First-principles data

AuZn3 in Pm-3m, on the lattice of AuNi3
functional: HSE06 hybrid DFT
remark: without LO-TO splitting
highest zone-center phonon: 262 cm⁻¹

VTe2 in R3m
functional: rVV10
remark: without LO-TO splitting
highest zone-center phonon: 270 cm⁻¹

NbSi₂ in Cmcm, no. 63, biaxially strained by +2.4% in the (001) plane
functional: r2SCAN meta-GGA
remark: without LO-TO splitting
highest zone-center phonon: 427 cm⁻¹

In₃Ni₂ in P3̄m1, no. 164, +1.6% axial strain in the [112̄0] direction
functional: HSE06 hybrid DFT
remark: without LO-TO splitting
highest zone-center phonon: 213 cm⁻¹

V₄CN in P3̄m1, no. 164
functional: SevenNet-l3i5 (machine-learned potential)
remark: without LO-TO splitting
highest zone-center phonon: 599 cm⁻¹

AlPSSe3 in P1
functional: r2SCAN meta-GGA
remark: without LO-TO splitting
highest zone-center phonon: 508 cm⁻¹

Ga₃BNAs₃ in Amm2, no. 38
functional: DFT (PBEsol)
remark: without LO-TO splitting
highest zone-center phonon: 671 cm⁻¹

2H-WSe₂ in P6₃/mmc, no. 194, +3% shear, axes [112̄0] and [0001]
functional: GFN1-xTB (tight binding)
remark: doubtful: it relaxed to a cell whose proportions differ from the given one's by over 8%; without LO-TO splitting
highest zone-center phonon: 311 cm⁻¹
experiment: unstrained WSe2 (P63/mmc): highest zone-centre phonon = 310 cm⁻¹ (resonant Raman scattering)

BeSe in P4/nmm, no. 129
functional: rVV10
remark: without LO-TO splitting
highest zone-center phonon: 591 cm⁻¹
experiment: BeSe (F-43m): highest zone-centre phonon = 501 cm⁻¹ (film, Raman scattering)

TaTlF₆ in R3̄m, no. 166
functional: HSE06 hybrid DFT
remark: without LO-TO splitting
highest zone-center phonon: 694 cm⁻¹

Ta3NbCo4Ge4 in P-43m, +1% uniaxial strain along [110], other dimensions held
functional: HSE12
remark: without LO-TO splitting
highest zone-center phonon: 325 cm⁻¹

In₄AuPd in P4/mmm, no. 123
functional: PET-OMat-S (machine-learned potential)
remark: without LO-TO splitting
highest zone-center phonon: 155 cm⁻¹

HfSe₃ in P2₁/m, no. 11
functional: optB88-vdW
remark: without LO-TO splitting
highest zone-center phonon: 268 cm⁻¹
experiment: highest zone-centre phonon = 296 cm⁻¹ (298 K, Ag mode, Raman)

CsCd4P3 in P4/mmm
functional: DFT (PBEsol)
remark: without LO-TO splitting
highest zone-center phonon: 264 cm⁻¹

AgCu in Pm-3m
functional: PBEsol+SOC
remark: without LO-TO splitting
highest zone-center phonon: 200 cm⁻¹

Al₄PAs₃ in Amm2, no. 38
functional: GFN1-xTB (tight binding)
remark: without LO-TO splitting
highest zone-center phonon: 392 cm⁻¹

AcSr₂NaTe₂Se₂ in P2/m, no. 10, +3% axial strain in the [010] direction
functional: r2SCAN meta-GGA
remark: without LO-TO splitting
highest zone-center phonon: 168 cm⁻¹

RhW₃ in Fm3̄m, no. 225
functional: HSE06 hybrid DFT
remark: without LO-TO splitting
highest zone-center phonon: 186 cm⁻¹

VGaRu2 in P4/mmm
functional: DFT (PBEsol)
remark: without LO-TO splitting
highest zone-center phonon: 276 cm⁻¹

PtRbCsH₂ in R3m, no. 160
functional: DFT (PBEsol)
remark: without LO-TO splitting
highest zone-center phonon: 2027 cm⁻¹

Cu₄AuZr in F4̄3m, no. 216, biaxially strained by +0.8% in the (111) plane
functional: PET-MAD-S 1.6 (machine-learned potential)
remark: without LO-TO splitting
highest zone-center phonon: 330 cm⁻¹

PdB in I4/mmm, no. 139
functional: SevenNet-l3i5 (machine-learned potential)
remark: without LO-TO splitting
highest zone-center phonon: 941 cm⁻¹

VCuRh₂ in Fm3̄m, no. 225
functional: HSE06 hybrid DFT
remark: without LO-TO splitting
highest zone-center phonon: 240 cm⁻¹

Zr₂Se in P3̄m1, no. 164
functional: SevenNet-l3i5 (machine-learned potential)
remark: without LO-TO splitting
highest zone-center phonon: 208 cm⁻¹